First-principles data

## CaYCuS3 (space group Cmcm)
HSE results
volume: 21 A^3/atom

## chalcopyrite cadmium tin diphosphide
HSE results
calculated smallest direct band-gap energy E_g,dir: 1.20 eV
measured: band gap 1.17 eV (chalcopyrite)

## CaCdO2 (space group Cmmm)
HSE results
calculated smallest direct band-gap energy E_g,dir: 3.28 eV
ρ: 5.73 g/cm^3
E_compound − E_competing phases: -1 meV per atom
measured: Cd0.5Ca0.5O (alloy, Fm-3m): optical gap 2.83 eV

## RbMn4AsSe3 (space group Amm2)
r²SCAN+rVV10 results
ρ: 4.16 g/cm^3
E_compound − E_competing phases: 41 meV per atom
cohesive energy (E_coh): 3.75 eV atom⁻¹